Computed values

According to the study of adsorption in HSE06+D4 (starting from r²SCAN's structures), the (11-20) surface of NbCoRu (P63/mmc) has an O adsorption energy (HSE06+D4) of -2.13 eV.
At the r2SCAN level, TcVZr (#74) (remark: 67% if the elements aren't told apart) shows an area fraction of the dominant facet family in the Wulff shape of 25 %.
At the OFR2 level, NiIrSi (Pnma) shows a ΔH_f of -0.5 eV per atom.
At the G₀W₀@r²SCAN, with the vacuum from r²SCAN level, a (101) slab of black orthorhombic PbCsI3 shows an IP (G0W0) of 7.16 eV and a depth of the G0W0 quasiparticle conduction band edge below the vacuum level of 3.10 eV. Experimentally, PbCsI3 (orthorhombic perovskite, Pnma) has an ionisation energy of 6.25 eV (film, UPS with fitted band onset).